trigonal Ta2VPd9 intermetallic (space group P-3m1, #164) by r²SCAN -> E_form -0.38 eV per atom
Sc2Ag3 (space group I4/mmm) by PBEsol -> D(E) averaged from about 0.4 eV below to about 0.4 eV above E_F 0.696 states/eV per atom
monoclinic YScC (yttrium scandium carbide) (space group P2/m, #10) by PET-OMat-S (machine-learned potential) -> cell volume per atom 20.4 Å³/atom
half-Heusler CuCdSb by HSE06 -> cell volume per atom 21.2 Å³/atom
Janus SnSSe (space group P3m1, #156), +1% [11-20] uniaxial strain by DD-r²SCANH -> computed E_gap 1.72 eV [lab value: SnSSe (alloy, P-3m1): band gap = 1.59 eV (nanostructure, diffuse reflectance)]
tetragonal ordered Sn0.5Ge3.5C (space group I-4m2, #119) by LDA -> Debye temperature Θ_D from the average sound velocity 360.9 K
tetragonal RuRh3 intermetallic (space group I4/mmm, #139) by PET-MAD-S 1.6 (machine-learned potential) -> bulk elastic modulus 255 GPa
rhombohedral CaAu2Al intermetallic (space group R-3m, #166) by HSE12 -> D(E) averaged from about 0.2 eV below to about 0.2 eV above E_F 0.347 states/eV per atom, ⟨v_F⟩ 10.02 10⁵ m/s
tetragonal SrIrPdGa2 intermetallic (space group I-4m2, #119) by HSE06 -> computed E_gap 0.00 eV
CdAgCu (space group I4mm) by r²SCAN -> ρλ along the c-axis 9.456 10⁻¹⁶ Ω m²
Li2IrIn (space group F-43m) by AM05 -> D(E) averaged from about 0.2 eV below to about 0.2 eV above E_F 0.309 states/eV per atom, ⟨v_F⟩ 8.064 10⁵ m/s
tetragonal CaPdAl6 intermetallic (space group P4/mmm, #123), biaxially strained by -1.6% in the (001) plane by PBEsol (remark: doubtful) -> energy relative to the unstrained structure 3.040 meV atom⁻¹